DFT results

crystal; space group; case; experiment; functional; V/N [Å^3/atom]
AuCl2Cs4H; P2/m; -; -; r2SCAN+D3(BJ)-ATM; 41.5
CuS2Y; R-3m; -; CuS2Y (Pnma): volume = 21.06 Å³/atom (diffraction); PBEsol+U; 24.9
AlNiSc2; Pmm2; -; -; PET-OMat-S (machine-learned potential); 17.8
BaInPtSn2; Imm2; (001) biaxial strain, ε = -0.8%; -; r2SCAN; 26.9
MgGaAl; I4mm; -; -; MS-B86bl; 18.6
B3In2P5; Imm2; -; -; r2SCAN; 16.2
HgSe; R3m; -; HgSe (F-43m): volume = 27.98 Å³/atom (diffraction); SCAN+rVV10; 28.9
PdCu4; I4/m; +0.75% uniaxial strain along [001]; unstrained PdCu4 (P42/m): volume = 12.44 Å³/atom (diffraction); HSE12s; 12.8
vacancy-ordered double perovskite Cl6Rb2Sn; -; -; volume = 28.94 Å³/atom (diffraction); PET-MAD-S 1.6 (machine-learned potential); 29.1
AgH3Pd; P6_3/mmc; -; -; r2SCAN; 9.8
ordered Ge0.625Sn0.375; R3m; -; -; HISS; 26.8
Al2GaP2Sb; I-4m2; -; -; r2SCAN; 23.2
ordered CaCu2Te1.5Se0.5; Cm; P = 1.5 GPa; -; SevenNet-l3i5 (machine-learned potential); 22.6
IrLu; P6_3/mmc; -; IrLu (Pm-3m): volume = 18.50 Å³/atom (diffraction); r2SCAN; 21.5
C4HfMoTi2; P2/m; -; -; r2SCAN; 10.7
FrPbF3; Pm-3m; -; -; MS-PBEl; 24.0
CuHfW; P4/nmm; -; -; HSE12; 16.3
CdLi2SeSiTe3; Cm; -; -; r2SCAN; 28.8
GeLi2MgS4; I-4; -; -; WC; 20.9
Er2SbSe; R-3m; -; -; PET-OMat-S (machine-learned potential); 26.2
CN2Ni; R-3m; (0001) biaxial strain, ε = -3%; unstrained CN2Ni (P63/mmc): volume = 9.98 Å³/atom (293 K, diffraction); MACE-MPA-0 (machine-learned potential); 9.2
CsCu4P3; R-3m; -; -; PBEsol; 17.9
Ni2P2Sc; P-3m1; -; -; r2SCAN; 14.3
AlCu; P6/mmm; uniaxial [1-100] strain of -1.2%; unstrained AlCu (C2/m): volume = 14.03 Å³/atom (diffraction); EAM (force field); 14.8